Simulation summary

strontium zirconium titanium oxide Sr₂ZrTiO₆ [P4mm]; SCAN (remark: doubtful: it includes the strain energy of another functional's geometry); E_f -3.57 eV/atom
ordered Ge₀.₇₅Si₀.₂₅O₂ [P2]; PBE (remark: doubtful); hole effective mass (harmonic mean over directions) 0.914 m₀
ordered Mg₀.₅Zn₀.₅Se [P3m1]; PBEsol; min. optical phonon freq. at Γ (imag. as negative) 50.05 cm-1; average high-frequency dielectric constant 5.978
Bi₄GeTe₇ [P-3m1], ε_biax = +1% in the (0001) plane; GFN1-xTB (tight binding); E(ε) − E(0) 0.903 meV per atom; direction-averaged in-plane stress σ_ip (positive for tension) 0.477 GPa
W4GaSe8 [F-43m]; PET-MAD-S 1.6 (machine-learned potential); mean atomic volume 20.6 A^3/atom
21R-silicon carbide, -2% uniaxial deformation along [1-100]; MACE-MPA-0 (machine-learned potential); E(ε) − E(0) 5.358 meV per atom; stress along the uniaxial loading direction (positive for tension) -8.117 GPa
TiN (titanium nitride), ε_biax = +2% in the (001) plane; PBEsol; average DOS within approximately ±0.2 eV of the Fermi level 0.422 states/eV per atom; avg. Fermi velocity v_F 7.048 10⁵ m/s; E(ε) − E(0) 14.86 meV per atom; direction-averaged in-plane stress σ_ip (positive for tension) 12.29 GPa
L12 Au₃Pd, -3% uniaxial deformation along [001]; PET-OMat-S (machine-learned potential) (remark: without LO-TO splitting); top zone-centre optical mode 161 cm-1
H₆LaO₆Y [P-6], ε_biax = +1.2% in the (0001) plane; r²SCAN; CBM effective mass 0.60 m₀
MgCdGa4O8 [F-43m], +2% uniaxial strain along [110]; HSE06@PBE; computed band gap E_g 3.78 eV
antifluorite potassium telluride; PBE0@PBE; computed minimum direct band gap 3.616 eV
GeHfO₈SiZr [Imm2]; PBE (remark: doubtful: it includes the strain energy of another functional's geometry); E_f -2.62 eV/atom
Li8GeO6 [P63cm], -1% uniaxial strain along [1-100]; PBEsol; CBM effective mass 0.61 m₀
indium gallium aluminum phosphide InGaAlP₃ [P3m1], ε_biax = -1% in the (0001) plane; GFN1-xTB (tight binding); mean atomic volume 22.9 A^3/atom
ordered Sn₀.₇₅Ge₀.₂₅O₂ [Pmmm]; PBE; mean atomic volume 11.9 A^3/atom
antiperovskite lithium oxybromide; r²SCAN; min. optical phonon freq. at Γ (imag. as negative) 165.6 cm-1
Ge₂PbSi [P3m1]; MACE-MPA-0 (machine-learned potential); mean atomic volume 26.5 A^3/atom
Be4SeS3 [P-43m]; r²SCAN (remark: without LO-TO splitting); top zone-centre optical mode 662 cm-1
ordered In₀.₅Ga₀.₅S [R3m], cell parameters taken from InGaSe₂; PBE+D3(BJ); computed band gap E_g 0.53 eV
HfSn3O8 [Pmmm]; HSE06@PBE; computed band gap E_g 3.39 eV
TiSi2O6 [C222], -2% biaxial strain in the (001) plane; rigid-ion Morse (force field); E(ε) − E(0) 4.675 meV per atom; direction-averaged in-plane stress σ_ip (positive for tension) -2.430 GPa
barium lanthanum iron oxide BaLa₂FeO₆ [R-3]; LDA; magnetic moment per atom 0.20 μB/atom
L10 PdZn, -1% uniaxial deformation along [100]; PBE; mean atomic volume 14.4 A^3/atom; vs experiment: unstrained PdZn (P4/mmm): volume = 14.06 Å³/atom (diffraction)
zinc-blende SnC [F-43m]; B3PW91 (remark: doubtful: the pseudopotential, basis or grid may have caused an error); computed band gap E_g 2.58 eV
tungsten molybdenum rhenium sulfide WMo₂ReS₈, two-dimensional crystal; PBE; work function 4.31 eV
indium gallium phosphide InGa₂P₃ [Cm]; HSE06@PBE; computed minimum direct band gap 1.908 eV
intermetallic Al₂Cu [P-3m1], +4.5% biaxial strain parallel to (11-20), zero out-of-plane strain; PBE; average DOS within approximately ±0.2 eV of the Fermi level 0.264 states/eV per atom; avg. Fermi velocity v_F 10.37 10⁵ m/s; E(ε) − E(0) 40.19 meV per atom; direction-averaged in-plane stress σ_ip (positive for tension) 8.590 GPa
ordered Ti₀.₅Zr₀.₅O₂ [I4₁/a]; PBEsol; mean atomic volume 10.6 A^3/atom
MoSiC2 [P3m1], -0.75% biaxial strain in the (0001) plane; PET-OMat-S (machine-learned potential); E(ε) − E(0) 1.549 meV per atom; direction-averaged in-plane stress σ_ip (positive for tension) -2.888 GPa
WMoO5 [Amm2], -1% biaxial strain in the (100) plane; PBE; mean atomic volume 13.2 A^3/atom
ZnO [F-43m]; rigid-ion Morse (force field); mean atomic volume 11.7 A^3/atom; vs experiment: ZnO (P63mc): volume = 11.90 Å³/atom (298 K, diffraction)
NbOTe [Cmmm]; WC; average DOS within approximately ±0.2 eV of the Fermi level 0.721 states/eV per atom